{"formula": "(110)-oriented rocksalt SrSe surface", "case": "top layer a half layer of SrSe, then SrSe, from the bulk band edges", "lab value": "SrSe (Fm-3m): electron affinity 1.77 eV (temperature dependence of conductivity and thermionic emission)", "xc": "r²SCAN+rVV10", "electron affinity [eV]": 2.2}
{"formula": "(12-1)-oriented monoclinic WLa3O7 surface", "sg": "No. 11", "case": "top layer O, then O and O, from the bulk band edges", "xc": "r²SCAN+U", "electron affinity [eV]": 2.5}
{"formula": "(13-3)-oriented monoclinic SnLi2S3 surface", "sg": "No. 15", "case": "top layer SnLi2S3, then SnLi2S3, from the bulk band edges", "xc": "HSE", "electron affinity [eV]": 4.1}
{"formula": "(031)-oriented orthorhombic V2AuS4 surface", "sg": "No. 44", "case": "top layer S, then S and V, from the bulk band edges", "xc": "r²SCAN", "electron affinity [eV]": 5.5}
{"formula": "(001)-oriented TiO2-II surface", "sg": "No. 60", "case": "top layer O, then Ti, from the bulk band edges", "lab value": "TiO2 (phase not stated): electron affinity 4.1 eV", "xc": "r²SCAN", "electron affinity [eV]": 4.4}
{"formula": "KTe3O6F", "sg": "R-3", "case": "(01-12) surface, ending in Te over O, from the bulk band edges", "xc": "HSE", "electron affinity [eV]": 2.8}
{"formula": "(100)-oriented orthorhombic Ag2GeTe3 surface", "sg": "No. 36", "case": "top layer AgTe, then GeTe, from the bulk band edges", "xc": "r²SCAN+rVV10", "electron affinity [eV]": 4.6}
{"formula": "MgCdTe2", "sg": "P-4m2", "case": "(112) surface, ending in MgCdTe2 over MgCdTe2, from the bulk band edges", "xc": "r²SCAN+rVV10", "electron affinity [eV]": 3.8}
{"formula": "Ba3TaAs3O", "sg": "Pnma", "case": "(010) surface, ending in Ba over As, from the bulk band edges", "xc": "HSE", "electron affinity [eV]": 1.9}
{"formula": "(100)-oriented monoclinic RuSrO3 surface", "sg": "No. 8", "case": "top layer 2 O, then Ru, from the bulk band edges", "xc": "HSE", "electron affinity [eV]": 4.4}
{"formula": "(11-1)-oriented monoclinic C10H8CoN2S2 surface", "sg": "No. 15", "case": "top layer H (out of CoH), then C, N, H (out of CH), C, a half layer of C, H, C (out of CH), C, C4H4S2, CN, H, Co (out of CoH) and CoH, from the bulk band edges", "xc": "r²SCAN+rVV10", "electron affinity [eV]": 4.2}
{"formula": "(010)-oriented monoclinic TiSmO3Cl surface", "sg": "No. 12", "case": "top layer TiSmO3Cl, then TiSmO3Cl, from the bulk band edges", "xc": "HSE", "remark": "4f levels left out", "electron affinity [eV]": 2.6}
{"formula": "(010)-oriented orthorhombic ordered Hg0.5Zn0.5Te surface", "sg": "No. 26", "case": "top layer Te, then Zn, from the bulk band edges", "xc": "HSE", "electron affinity [eV]": 4.4}
{"formula": "(10-11)-oriented trigonal Zn2Cu2Ca3As4 surface", "sg": "No. 164", "case": "top layer Ca (out of CaAs), then Cu, As (out of CaAs) and As, from the bulk band edges", "xc": "r²SCAN", "electron affinity [eV]": 2.1}
{"formula": "(100)-oriented monoclinic Ho3PrS6 surface", "sg": "No. 11", "case": "top layer S, then Ho and S, from the bulk band edges", "xc": "r²SCAN", "remark": "4f levels left out", "electron affinity [eV]": 4.1}
{"formula": "(001)-oriented tetragonal Mn2ZnF6 surface", "sg": "No. 136", "case": "top layer MnF2, then MnF2, from the bulk band edges", "xc": "r²SCAN+U", "electron affinity [eV]": 2.3}